Within LDA, the Ru-Ir compound Ru11Ir (space group Pmm2) is found to have a density of states within about 0.4 eV of the Fermi level of 0.842 states/eV per atom.
As measured, Sr3Fe2O5Br2 (I4/mmm) has an ordered moment of 4.07 μB (for Fe, at 2 K, by neutron diffraction, on a powder). Sr3Fe2O5Br2 (space group I4/mmm) (+2.25% uniaxial strain along [001]) was studied in LDA, where its density of states within about 0.4 eV of the Fermi level equals 0.358 states/eV per atom, its spin polarisation near the Fermi level equals -26.21 % and its largest spin moment on one atom equals 3.191 μB.
Within PBE, diruthenium phosphide (space group Pnma) (-1% biaxial strain in the (001) plane) is found to have a density of states within about 0.4 eV of the Fermi level of 0.863 states/eV per atom.
NbCu5 (space group P6322) was studied in PBEsol (remark: doubtful: the average over energy may be far from the value at the Fermi level itself, and can even change the other way), where its density of states within about 0.4 eV of the Fermi level equals 0.607 states/eV per atom.
Fe3SSe2 (space group P4/nmm) (+1.6% biaxial strain in the (001) plane, other dimensions held) was studied in rev-vdW-DF2, where its density of states within about 0.4 eV of the Fermi level equals 0.698 states/eV per atom, its spin polarisation near the Fermi level equals -1.99 %, its largest spin moment on one atom equals 0.061 μB, its energy relative to the unstrained cell equals 5.040 meV/atom and its mean in-plane stress, positive in tension equals 3.022 GPa.
Within PBEsol, TiVSi2 (space group Pmm2) (+2.4% biaxial strain in the (010) plane) is found to have a density of states within about 0.4 eV of the Fermi level of 0.718 states/eV per atom.
Within PBE+D3, In6N5P (space group P3m1) is found to have a density of states within about 0.4 eV of the Fermi level of 0.072 states/eV per atom.
Co2Ni3Si10 (space group Immm) (+2% biaxial strain in the (001) plane) was studied in r2SCAN, where its density of states within about 0.4 eV of the Fermi level equals 0.163 states/eV per atom.
MnMoN2 (space group P-6m2) (at 9 GPa) was studied in PBEsol, where its density of states within about 0.4 eV of the Fermi level equals 0.481 states/eV per atom and its largest spin moment on one atom equals 1.927 μB.
the Nb-Fe-Sn compound NbFe6Sn6 (space group P6/mmm) was studied in PBEsol, where its density of states within about 0.4 eV of the Fermi level equals 0.812 states/eV per atom, its spin polarisation near the Fermi level equals -40.04 % and its largest spin moment on one atom equals 2.199 μB.
Within PBEsol, Ti4Nb4C5 (space group Cm) (+3.6% biaxial strain in the (001) plane, other dimensions held) is found to have a density of states within about 0.4 eV of the Fermi level of 0.513 states/eV per atom, an energy relative to the unstrained cell of 44.47 meV/atom and a mean in-plane stress, positive in tension of 14.62 GPa.
Mo3SnS8 (space group P-6m2) (+1% biaxial strain in the (0001) plane) was studied in LDA, where its density of states within about 0.4 eV of the Fermi level equals 0.089 states/eV per atom.
CoWP (space group Pnma) (+3.6% shear strain between [010] and [001]) was studied in LDA, where its density of states within about 0.4 eV of the Fermi level equals 0.612 states/eV per atom.
the tantalum arsenide Ta5As6 (space group P6_3/mcm) was studied in LDA, where its density of states within about 0.4 eV of the Fermi level equals 0.503 states/eV per atom.
Ge3Bi2Te6 (space group R3m) (-0.5% biaxial strain in the (0001) plane) was studied in r2SCAN+rVV10, where its density of states within about 0.4 eV of the Fermi level equals 0.254 states/eV per atom, its energy relative to the unstrained cell equals 0.400 meV/atom and its mean in-plane stress, positive in tension equals -0.354 GPa.
Within r2SCAN+rVV10, Sn2Se3Te (space group P3m1) is found to have a density of states within about 0.4 eV of the Fermi level of 0.425 states/eV per atom.
AuFeTe2 (space group Cm) (+3% uniaxial strain along [100]) was studied in PBEsol, where its density of states within about 0.4 eV of the Fermi level equals 0.920 states/eV per atom, its largest spin moment on one atom equals 2.747 μB, its energy relative to the unstrained cell equals 1.971 meV/atom and its uniaxial stress, positive in tension equals 0.741 GPa.
Within PBEsol, Zr2NbCN2 (space group Cm) (Cm order with 44% unlike pairs) (remark: doubtful: the average over energy may be far from the value at the Fermi level itself, and can even change the other way) is found to have a density of states within about 0.4 eV of the Fermi level of 0.468 states/eV per atom.
Nb2CN (space group P4/nmm) was studied in PW91 (remark: doubtful), where its density of states within about 0.4 eV of the Fermi level equals 0.468 states/eV per atom.
Within r2SCAN+rVV10, the hafnium niobium nitride HfNb3N4 (space group Cm) is found to have a density of states within about 0.4 eV of the Fermi level of 0.305 states/eV per atom.
Within r2SCAN, linnaeite (cobalt(II,III) sulfide) is found to have a density of states within about 0.4 eV of the Fermi level of 0.670 states/eV per atom.
Within LAK, IrCo (space group R-3m) (+1% biaxial strain in the (0001) plane) is found to have a density of states within about 0.4 eV of the Fermi level of 1.018 states/eV per atom and a largest spin moment on one atom of 2.058 μB.
Within PBEsol, Ga3N2Sb (space group P3m1) (remark: doubtful) is found to have a density of states within about 0.4 eV of the Fermi level of 0.208 states/eV per atom.
MoCrO4 (space group Cmm2) (+2% uniaxial strain along [100]) was studied in PBE, where its density of states within about 0.4 eV of the Fermi level equals 0.277 states/eV per atom, its largest spin moment on one atom equals 2.517 μB, its energy relative to the unstrained cell equals 5.770 meV/atom and its uniaxial stress, positive in tension equals 9.049 GPa.
Ti3Mo3C4Si2 (space group P-3m1) was studied in r2SCAN+rVV10, where its density of states within about 0.4 eV of the Fermi level equals 0.504 states/eV per atom.
Within LDA, Th2Sb2SeS (space group P2_1/m) (at 3 GPa) is found to have a density of states within about 0.4 eV of the Fermi level of 0.574 states/eV per atom.
Within LDA, HfZrNb2Se8 (space group Pmm2) (at 7.5 GPa) is found to have a density of states within about 0.4 eV of the Fermi level of 0.421 states/eV per atom.
Within PBEsol, SnSi5C2Ge4 (space group Cm) (+2.4% uniaxial strain along [100], other dimensions held) is found to have a density of states within about 0.4 eV of the Fermi level of 0.077 states/eV per atom.
W2TeO9 (space group P4/mmm) (+1% biaxial strain in the (001) plane) was studied in rev-vdW-DF2, where its density of states within about 0.4 eV of the Fermi level equals 0.134 states/eV per atom.
Within PBEsol, the hafnium zirconium chromium fluoride HfZr2CrF12 (space group R-3m) (+1.2% biaxial strain in the (0001) plane) is found to have a density of states within about 0.4 eV of the Fermi level of 0.551 states/eV per atom, a spin polarisation near the Fermi level of -2.67 %, a largest spin moment on one atom of 3.950 μB, an energy relative to the unstrained cell of 0.514 meV/atom and a mean in-plane stress, positive in tension of 0.395 GPa.
WTi3O8 (space group Cm) (-2.4% biaxial strain in the (001) plane) was studied in LDA (remark: doubtful: the cell's symmetry or starting geometry may have kept it from a lower structure), where its density of states within about 0.4 eV of the Fermi level equals 0.309 states/eV per atom, its energy relative to the unstrained cell equals 30.47 meV/atom and its mean in-plane stress, positive in tension equals 0.397 GPa.
the barium hafnium lead oxide Ba3HfPb2O9 (space group P4/mmm) was studied in RPBE (remark: doubtful), where its density of states within about 0.4 eV of the Fermi level equals 0.070 states/eV per atom.